DFT results

[GGA-PBEsol] HfWO5 [Pmc21]: volume = 19.2 Å3/atom
[GGA-PBE] Pb2TiSnO6 [Pmm2]: electron band mass = 0.60 m₀
[GGA-PBE] In3AlO6 [R3], +1.2% biaxial strain in the (10-10) plane: volume = 12.1 Å3/atom
[GGA-PBE] TaNb2N3 [P-6m2], (0001) biaxial strain, ε_∥ = +2.25%, ε_⊥ = 0: electronic density of states near the Fermi level (within about 0.2 eV) = 0.097 states/eV per atom
[GGA-PBEsol] HfZrS4 [P4/nbm]: density = 5.543 g/cm3, ⟨d_NN⟩ = 2.493 angstrom, lattice constant a = 6.244 angstrom, c = 6.117 angstrom, average of the 10 shortest interatomic distances from the S site = 2.970 angstrom
[GGA-PBE] Pb2NbZrO6 [Fm-3m], +1.5% uniaxial strain along [110]: volume = 14.2 Å3/atom
[GGA-PBEsol] ZrTiS4 [Cmmm]: density = 3.555 g/cm3, ⟨d_NN⟩ = 2.426 angstrom, lattice constant a = 8.407 angstrom, lattice parameter b = 8.467 angstrom, c = 3.509 angstrom, average of the 3 shortest interatomic distances from the S site = 2.467 angstrom
[MACE-MPA-0+D3(BJ) (machine-learned potential)] Ba2LaSbO6 [C2/m]: enthalpy of formation = -2.88 eV atom⁻¹
[r²SCAN] InAlO3 [Cm], [001] axis strained by -2.25%, remaining dimensions unchanged: electron band mass = 0.29 m₀
[PET-OMat-S (machine-learned potential)] CuPt-ordered InGaAs2 [R3m], (0001) biaxial strain, ε = -1.2%: volume = 26.3 Å3/atom
[SevenNet-0+D3(BJ) (machine-learned potential)] zinc oxide: volume = 12.2 Å3/atom; vs measured: volume = 11.90 Å³/atom (293 K, diffraction)
[PBE+D3] Na3As [Fm-3m], -1.5% uniaxial strain along [110]: wavenumber of the lowest-lying optical phonon at the Brillouin zone centre (negative if imaginary) = 94.11 1/cm
[GGA-PBE] zinc silicon nitride [R3m], (0001) biaxial strain, ε = +1.5%: ΔE vs. the undeformed cell = 5.541 meV atom⁻¹, average of the two in-plane principal stresses (tension taken as positive) = 5.499 GPa
[DFT-LDA] Sc8AlInN10 [P2/m], +4.5% biaxial strain in the (001) plane: lattice constant a = 5.676 angstrom, lattice parameter b = 3.276 angstrom, c = 12.54 angstrom, density = 4.621 g/cm3, ⟨d_NN⟩ = 2.221 angstrom, shortest bond length from In to its first coordination sphere = 2.299 angstrom
[GGA-PBE] NbW2Mo2Si10 [Fmmm], (100) biaxial strain, ε_∥ = +1.6%, ε_⊥ = 0: electronic density of states near the Fermi level (within about 0.4 eV) = 0.222 states/eV per atom
[PET-OMat-S (machine-learned potential)] In4AlP5 [R3m], (10-10) biaxial strain, ε_∥ = +2.4%, ε_⊥ = 0: ΔE vs. the undeformed cell = 13.12 meV atom⁻¹, average of the two in-plane principal stresses (tension taken as positive) = 3.274 GPa
[GGA-PBE] alpha-quartz-type gallium arsenate, (11-20) biaxial strain, ε = -3%: ΔE vs. the undeformed cell = 6.694 meV atom⁻¹, average of the two in-plane principal stresses (tension taken as positive) = -2.292 GPa
[DFT-LDA] Sn2Zn2Se3Te [Pmmm]: calculated energy band gap = 0.00 eV
[CHGNet 0.3.0 (machine-learned potential)] BaSrTiRuO6 [P4mm], (110) biaxial strain, ε = -2.25%: volume = 12.5 Å3/atom
[GGA-PBE] B1 lithium chloride: volume = 17.1 Å3/atom; vs measured: volume = 17.00 Å³/atom (diffraction)
[LAK] Ge5Sn [P3m1] (remark: doubtful): electronic density of states near the Fermi level (within about 0.2 eV) = 0.023 states/eV per atom
[DFT-LDA] ZrNiSi2 [Pmn21]: electronic density of states near the Fermi level (within about 0.2 eV) = 0.284 states/eV per atom
[GGA-PBE] HfZrPt3Ni3 [P63/mmc]: magnetization M = 0.00 Bohr magnetons per atom
[PET-OMAD-S (machine-learned potential)] Mo4AlC3 [P63/mmc], under uniaxial strain of -1.5% in the [11-20] direction: ΔE vs. the undeformed cell = 1.776 meV atom⁻¹, σ_uniaxial (tensile > 0) = -3.175 GPa